Simulation summary

compound, symmetry, theory, volume [Å³ per atom], experiment
VIr, Pm-3m, DFT (PBEsol), 13.8, VIr (P4/mmm): volume = 14.00 Å³/atom (diffraction)